Task: estimate the PBEsol result for trigonal strontium gallium tin hydride (SrGaSnH) in P3m1 (+1.6% biaxial strain in the (0001) plane) (remark: without LO-TO splitting).
Answer: highest-frequency Γ mode without LO–TO splitting 1196 1/cm

Task: estimate the PBEsol result for tetragonal Ge5 Si1 in I-4m2 (remark: without LO-TO splitting).
Answer: highest-frequency Γ mode without LO–TO splitting 390 1/cm

Task: estimate the PBEsol result for cubic CuAl3 intermetallic in Pm-3m (remark: without LO-TO splitting).
Answer: highest-frequency Γ mode without LO–TO splitting 339 1/cm

Q: What does LDA give for hexagonal hafnium niobium nitride (HfNbN2) in P-6m2 (remark: without LO-TO splitting)?
A: The highest-frequency Γ mode without LO–TO splitting is 669 1/cm.

Q: What does PBEsol give for tetragonal yttrium orthophosphate (YPO4) in I41/amd (on the lattice of YVO4) (remark: without LO-TO splitting)?
A: The highest-frequency Γ mode without LO–TO splitting is 959 1/cm.
Experimentally, unstrained YPO4 (I41/amd) has a highest zone-centre phonon of 1056 cm⁻¹ (295 K, micro-Raman).

Task: estimate the PBEsol result for rock-salt SnAs in Fm-3m (at 4.5 GPa) (remark: without LO-TO splitting).
Answer: highest-frequency Γ mode without LO–TO splitting 121 1/cm

Q: What does PET-OMat-S (machine-learned potential) give for orthorhombic B2 N1 P1 in Pmc21 (remark: without LO-TO splitting)?
A: The highest-frequency Γ mode without LO–TO splitting is 924 1/cm.

Task: estimate the PBEsol result for C in Fd-3m (remark: without LO-TO splitting).
Answer: highest-frequency Γ mode without LO–TO splitting 1306 1/cm
Measurements on it find a highest zone-centre phonon of 1332 cm⁻¹ (diamond, single crystal, Raman).

Task: estimate the EAM (force field) result for hcp elemental silver in P63/mmc (-0.5% biaxial strain in the (0001) plane) (remark: without LO-TO splitting).
Answer: highest-frequency Γ mode without LO–TO splitting 172 1/cm

Q: What does PBEsol give for cubic SrF2 in Fm-3m (at 15 GPa) (remark: without LO-TO splitting)?
A: The highest-frequency Γ mode without LO–TO splitting is 359 1/cm.
Experimentally, SrF2 (fluorite, Fm-3m) at ambient pressure has a highest zone-centre phonon of 383 cm⁻¹ (300 K).

Task: estimate the SevenNet-l3i5 (machine-learned potential) result for HfZrCN in P3m1 (remark: without LO-TO splitting).
Answer: highest-frequency Γ mode without LO–TO splitting 720 1/cm

Task: estimate the PBEsol result for zinc aluminate spinel in Fd-3m (remark: without LO-TO splitting).
Answer: highest-frequency Γ mode without LO–TO splitting 754 1/cm
As measured, it has a highest zone-centre phonon of 758 cm⁻¹ (single crystal, Raman).

Q: What does PET-OMAD-S (machine-learned potential) give for trigonal Cd3 Se2 Te1 in P-3m1 (remark: without LO-TO splitting)?
A: The highest-frequency Γ mode without LO–TO splitting is 150 1/cm.

Q: What does PBEsol give for B1 potassium fluoride (+1% biaxial strain in the (001) plane) (remark: without LO-TO splitting)?
A: The highest-frequency Γ mode without LO–TO splitting is 191 1/cm.
When unstrained KF (Fm-3m) is measured, the highest zone-centre phonon is 185.8 cm⁻¹.

Q: What does r2SCAN give for cubic CoCuAl2 intermetallic in Fm-3m (remark: without LO-TO splitting)?
A: The highest-frequency Γ mode without LO–TO splitting is 337 1/cm.

Q: What does PBEsol give for antifluorite lithium sulphide (at 6 GPa) (remark: without LO-TO splitting)?
A: The highest-frequency Γ mode without LO–TO splitting is 443 1/cm.
In the lab, Li2S (Fm-3m) at ambient pressure shows a highest zone-centre phonon of 373 cm⁻¹ (powder, Raman spectroscopy).

Task: estimate the PET-OMAD-S (machine-learned potential) result for tetragonal ordered In0.5Ga0.5N in P-4m2 (remark: without LO-TO splitting).
Answer: highest-frequency Γ mode without LO–TO splitting 607 1/cm

Q: What does PET-MAD-S 1.6 (machine-learned potential) give for hexagonal titanium diboride (+2.4% uniaxial strain along [1-100], other dimensions held) (remark: without LO-TO splitting)?
A: The highest-frequency Γ mode without LO–TO splitting is 796 1/cm.

Q: What does PBEsol give for tetragonal ordered Ga0.5Al0.5N in I-42d (remark: without LO-TO splitting)?
A: The highest-frequency Γ mode without LO–TO splitting is 712 1/cm.

Task: estimate the MACE-MPA-0 (machine-learned potential) result for hexagonal titanium niobium nitride (TiNb2N3) in P-6m2 (remark: without LO-TO splitting).
Answer: highest-frequency Γ mode without LO–TO splitting 564 1/cm

Task: estimate the PBEsol result for HfTiN2 in R3m (remark: without LO-TO splitting).
Answer: highest-frequency Γ mode without LO–TO splitting 553 1/cm

Task: estimate the PET-OMat-S (machine-learned potential) result for zinc-blende Si0.5Ge0.5 in F-43m (-1.6% biaxial strain in the (001) plane) (remark: without LO-TO splitting).
Answer: highest-frequency Γ mode without LO–TO splitting 409 1/cm
As measured, Si0.5Ge0.5 (diamond-type random alloy, Fd-3m) has a highest zone-centre phonon of 490 cm⁻¹ (film, 300 K, Raman scattering).

Task: estimate the PBEsol result for full-Heusler LiPd2Ge (remark: without LO-TO splitting).
Answer: highest-frequency Γ mode without LO–TO splitting 407 1/cm

Task: estimate the PBEsol result for half-Heusler MgPtSb (remark: without LO-TO splitting).
Answer: highest-frequency Γ mode without LO–TO splitting 242 1/cm

Task: estimate the r2SCAN result for rhombohedral zirconium molybdenum silicide (ZrMoSi2) in R-3m (remark: without LO-TO splitting).
Answer: highest-frequency Γ mode without LO–TO splitting 358 1/cm

Q: What does PET-OMAD-S (machine-learned potential) give for cubic Li2AuIn intermetallic in F-43m (remark: without LO-TO splitting)?
A: The highest-frequency Γ mode without LO–TO splitting is 356 1/cm.

Q: What does GFN1-xTB (tight binding) give for trigonal ordered AlAs0.75Sb0.25 in P3m1 (remark: without LO-TO splitting)?
A: The highest-frequency Γ mode without LO–TO splitting is 403 1/cm.

Q: What does PBEsol give for hexagonal diamond elemental silicon (remark: without LO-TO splitting)?
A: The highest-frequency Γ mode without LO–TO splitting is 503 1/cm.
In experiments on it, the highest zone-centre phonon is 516 cm⁻¹ (4-layer polytype, powder, Raman at room temperature).

Task: estimate the PBEsol result for B2AlN3 in Imm2 (remark: without LO-TO splitting).
Answer: highest-frequency Γ mode without LO–TO splitting 944 1/cm

Task: estimate the PBEsol result for zinc-blende GaN in F-43m (remark: without LO-TO splitting).
Answer: highest-frequency Γ mode without LO–TO splitting 534 1/cm
In experiments on it, the highest zone-centre phonon is 552 cm⁻¹.

Q: What does PBEsol give for marcasite-type iron diphosphide in Pnnm (remark: without LO-TO splitting)?
A: The highest-frequency Γ mode without LO–TO splitting is 493 1/cm.

Task: estimate the PET-OMat-S (machine-learned potential) result for orthorhombic C1 Si1 Ti1 W1 in Pmm2 (remark: without LO-TO splitting).
Answer: highest-frequency Γ mode without LO–TO splitting 599 1/cm